Calculated properties

crystal & symmetry & case & experimental value & functional & remark & computed min. direct gap [eV] \\
\hline
GaCl2 & #52 & (001)-plane biaxial strain: +1.5% & - & HSE06@PBE & - & 4.683 \\
MgZn2O3 & #156 & (10-10)-plane biaxial strain: -3% & MgZn2O3 (alloy, P63mc): band gap = 3.99 eV (film, optical transmission) & PBE & - & 1.144 \\
La2PbS4 & #122 & - & - & PBE0@PBE & - & 4.088 \\
HgSe & P3221 & - & HgSe (F-43m): band gap = 0.0 eV (zero-gap material) & PW91 & - & 1.156 \\
β-Si3N4 & - & uniaxial strain ∥ [0001]: +2% & unstrained Si3N4 (c (cubic), Fd-3m): band gap = 4.8 eV & r2SCAN & - & 4.873 \\
Li2NbBiO6 & #146 & (0001)-plane biaxial strain: +1.2% & - & PW91 & - & 1.467 \\
Pd3P2S8 & #164 & uniaxial strain ∥ [1-100]: +1.5% & - & HSE06@PBE & - & 2.730 \\
PbHgTe2 & P3m1 & - & - & rVV10 & - & 0.341 \\
CdInAlO4 & #160 & - & - & mBJ & - & 2.735 \\
Cs2PtBr6 & #225 & constrained to the Cs2PtI6 lattice & - & HSE06@PBE & - & 2.735 \\
In2GaN3 & #44 & - & - & HSE06 & - & 1.077 \\
marcasite-type FeSe2 & Pnnm & - & - & PBE & - & 0.968 \\
Rb5AuSe3 & #189 & - & - & r²SCAN+D3(BJ) & - & 1.017 \\
YTeI & - & sheet, on the lattice of BiTeI & - & PBEsol & - & 2.401 \\
ordered Ge0.25Si0.75 & #156 & - & - & HSE06 & - & 1.402 \\
h-BN & P63/mmc & - & BN (hexagonal (h-BN), P63/mmc): smallest direct gap = 6.4 eV (film, 300 K, photocurrent spectroscopy) & optB88-vdW & - & 3.604 \\
SrAl2TiO6 & I-42m & - & - & GW (G0W0 from PBE) & - & 3.092 \\
HfZrS4 & P2/m & - & - & HSE06@PBE & - & 1.820 \\
cristobalite-type BPO4 & #82 & (001)-plane biaxial strain: -1% & - & HSE06@PBE & - & 9.497 \\
ordered W0.5Mo0.5S2 & - & two-dimensional (2D) nanosheet & - & WC & - & 1.711 \\
cubic BAs & #216 & - & smallest direct gap = 4.12 eV (zinc blende, 300 K, spectroscopic ellipsometry) & GLLB-SC & - & 3.862 \\
Al2Se3 & #146 & (0001)-plane biaxial strain: +2.25% & unstrained Al2Se3 (wurtzite, P63mc): band gap = 3.1 eV (298 K) & WC & - & 0.841 \\
Zn3SiO5 & #129 & (001)-plane biaxial strain: -0.5% & - & PBE0@PBE & - & 4.219 \\
SnSSe & - & two-dimensional (2D) nanosheet, uniaxial Δa/a_0 = -1.2%, with a the shortest lattice vector & - & GLLB-SC & - & 2.257 \\
HfGeO4 & P4/nbm & - & - & vdW-DF-cx & - & 3.879 \\
α-Li3N & - & uniaxial strain ∥ [0001]: +0.5% & - & HSE06@PBE & - & 2.268 \\
ZrGeTe4 & #36 & - & - & HSE06@PBE & - & 0.683 \\
KAg2SbTe4 & #121 & - & - & HSE06@PBE & - & 0.861 \\
NaLaMn2O6 & P4/mmm & spins alternating (001) planes & - & PBEsol & doubtful: the gap is so narrow that the bands may be crossed or inverted & 0.597 \\
rhombohedral Ba2BiTaO6 & - & (0001)-plane biaxial strain: +1% & Ba2BiTaO6 (R-3): band gap = 3.2 eV (film, 40 nm, optical absorption) & revTPSS & - & 2.530 \\
MgTiO3 & #15 & constrained to the MgGeO3 lattice & unstrained MgTiO3 (geikielite, R-3): band gap = 3.7 eV & LDA+U & - & 3.716 \\
RbLiNb2O6 & R32 & on the lattice of KLiNb2O6 & - & PBE & - & 1.832 \\